Simulation summary

Task: estimate the GFN1-xTB (tight binding) result for Si in C2/m (remark: without LO-TO splitting).
Answer: maximum zone-center phonon frequency (no LO-TO splitting) 464 cm-1
In experiments on Si (Fd-3m), the highest zone-centre phonon is 520.9 cm⁻¹ (Raman).

Q: What does PBEsol give for In2NSb in P3m1 (remark: without LO-TO splitting)?
A: The maximum zone-center phonon frequency (no LO-TO splitting) is 459 cm-1.

Task: estimate the MACE-MPA-0 (machine-learned potential) result for AuLi2P in P63/mmc (-1.2% isotropic strain within the (0001) plane) (remark: without LO-TO splitting).
Answer: maximum zone-center phonon frequency (no LO-TO splitting) 383 cm-1

Q: What does r2SCAN give for Ni2ThGe2 in I4/mmm (+0.75% isotropic strain within the (001) plane) (remark: without LO-TO splitting)?
A: The maximum zone-center phonon frequency (no LO-TO splitting) is 244 cm-1.

Q: What does rev-vdW-DF2 give for ordered PbS0.5Se0.5 in Amm2 (remark: without LO-TO splitting)?
A: The maximum zone-center phonon frequency (no LO-TO splitting) is 204 cm-1.

Task: estimate the PBEsol result for monoclinic caustic soda (+1.5% uniaxial deformation along [010]) (remark: without LO-TO splitting).
Answer: maximum zone-center phonon frequency (no LO-TO splitting) 3757 cm-1

Task: estimate the MACE-MPA-0 (machine-learned potential) result for Cu2PbO2 in I41/amd (remark: without LO-TO splitting).
Answer: maximum zone-center phonon frequency (no LO-TO splitting) 574 cm-1

Q: What does PBE+D3(BJ) give for beta-gallium monosulfide in P63/mmc ((0001)-plane biaxial strain: +3%, cell clamped out of plane) (remark: without LO-TO splitting)?
A: The maximum zone-center phonon frequency (no LO-TO splitting) is 337 cm-1.
Experimentally, unstrained GaS (β, P63/mmc) has a highest zone-centre phonon of 360.6 cm⁻¹ (single crystal, 298 K, A1g, highest Raman-active mode, Raman scattering).

Q: What does SevenNet-l3i5 (machine-learned potential) give for ScGe2TaO6 in Fm-3m (remark: without LO-TO splitting)?
A: The maximum zone-center phonon frequency (no LO-TO splitting) is 894 cm-1.

Q: What does r2SCAN give for PtRu in R-3m (+1% isotropic strain within the (0001) plane) (remark: without LO-TO splitting)?
A: The maximum zone-center phonon frequency (no LO-TO splitting) is 209 cm-1.

Q: What does MACE-MPA-0 (machine-learned potential) give for Al2NP in P3m1 (remark: without LO-TO splitting)?
A: The maximum zone-center phonon frequency (no LO-TO splitting) is 642 cm-1.

Task: estimate the PET-OMat-S (machine-learned potential) result for TiVO4 in P2 (remark: without LO-TO splitting).
Answer: maximum zone-center phonon frequency (no LO-TO splitting) 959 cm-1

Q: What does PBE give for half-Heusler TiNiSn in F-43m (+2.25% biaxial strain in the (001) plane, other dimensions held) (remark: without LO-TO splitting)?
A: The maximum zone-center phonon frequency (no LO-TO splitting) is 227 cm-1.
When unstrained TiNiSn (F-43m) is measured, the highest zone-centre phonon is 255 cm⁻¹ (Raman spectroscopy).

Task: estimate the PBE result for PbSi4C5 in R3m (-3.6% biaxial strain in the (0001) plane) (remark: without LO-TO splitting).
Answer: maximum zone-center phonon frequency (no LO-TO splitting) 942 cm-1

Task: estimate the PBEsol result for wurtzite indium monoantimonide (-1% isotropic strain within the (0001) plane) (remark: without LO-TO splitting).
Answer: maximum zone-center phonon frequency (no LO-TO splitting) 179 cm-1
Experimentally, unstrained InSb (zincblende, F-43m) has a highest zone-centre phonon of 179.6 cm⁻¹ (300 K, polarized micro-Raman).

Q: What does PBEsol give for Cu2Ni in Fm-3m (remark: without LO-TO splitting)?
A: The maximum zone-center phonon frequency (no LO-TO splitting) is 289 cm-1.

Task: estimate the PET-OMat-S+D3(BJ) (machine-learned potential) result for ordered In0.5Ga0.5Se in R3m (remark: without LO-TO splitting).
Answer: maximum zone-center phonon frequency (no LO-TO splitting) 260 cm-1

Q: What does PET-OMat-S (machine-learned potential) give for Pd2CaAs2 in I4/mmm (-1.5% isotropic strain within the (001) plane) (remark: without LO-TO splitting)?
A: The maximum zone-center phonon frequency (no LO-TO splitting) is 219 cm-1.

Task: estimate the r2SCAN+D4 result for Al4GaP4As in R3m (P = 8 GPa) (remark: without LO-TO splitting).
Answer: maximum zone-center phonon frequency (no LO-TO splitting) 521 cm-1

Q: What does PET-MAD-S 1.6 (machine-learned potential) give for GaInSeTe in Fmmm (remark: without LO-TO splitting)?
A: The maximum zone-center phonon frequency (no LO-TO splitting) is 259 cm-1.

Task: estimate the PET-OMAD-S+D3(BJ) (machine-learned potential) result for Mg3SeTe2 in P3m1 (remark: without LO-TO splitting).
Answer: maximum zone-center phonon frequency (no LO-TO splitting) 314 cm-1

Task: estimate the PBE result for a sheet of MoSTe (biaxial in-plane strain ε = -2%) (remark: without LO-TO splitting).
Answer: maximum zone-center phonon frequency (no LO-TO splitting) 412 cm-1

Q: What does PET-OMat-S (machine-learned potential) give for FeNi4S8 in R-3m (remark: without LO-TO splitting)?
A: The maximum zone-center phonon frequency (no LO-TO splitting) is 344 cm-1.

Task: estimate the PET-MAD-S 1.6 (machine-learned potential) result for AgCuPdBi in F-43m (remark: without LO-TO splitting).
Answer: maximum zone-center phonon frequency (no LO-TO splitting) 116 cm-1